HSE06 gives CaPbTi2O6 (Amm2) a B (HSE06) of 88 GPa, a G_HSE06 of 52 GPa and a HSE06 Young's modulus of 131 GPa. HSE06 predicts that ordered ZnSn₀.₅Si₀.₅P₂ (I4̄) has a B (HSE06) of 81 GPa, a G_HSE06 of 49 GPa and a HSE06 Young's modulus of 122 GPa. HSE06 predicts that cubic Na3PSe4 (I-43m) has a B (HSE06) of 21.7 GPa, a G_HSE06 of 6 GPa and a HSE06 Young's modulus of 17 GPa. HSE06 predicts that popovite (Cu₅O₂(AsO₄)₂) has a B (HSE06) of 82 GPa, a G_HSE06 of 44 GPa and a HSE06 Young's modulus of 111 GPa. HSE06 gives Cd₃BeS₄ (I4̄2m) a B (HSE06) of 67.5 GPa, a G_HSE06 of 26 GPa and a HSE06 Young's modulus of 70 GPa. Measurements on GeTe (R3m) find a bulk modulus of 49.9 GPa and a shear modulus of 23.4 GPa (ultrasonic pulse-echo time of flight). Measurements on GeTe (rhombohedral, R3m) find a Young's modulus of 58.5 GPa (ceramic, 300 K, derived from ultrasonic sound velocities). HSE06 gives cubic germanium telluride a B (HSE06) of 55.3 GPa, a G_HSE06 of 48 GPa and a HSE06 Young's modulus of 111 GPa. HSE06 gives Sr₂Zn₃As₂O₂ (I4/mmm) a B (HSE06) of 72.3 GPa, a G_HSE06 of 46 GPa and a HSE06 Young's modulus of 115 GPa. HSE06 predicts that cadmium selenate (F4̄3m) has a B (HSE06) of 52.7 GPa, a G_HSE06 of 3 GPa and a HSE06 Young's modulus of 10 GPa.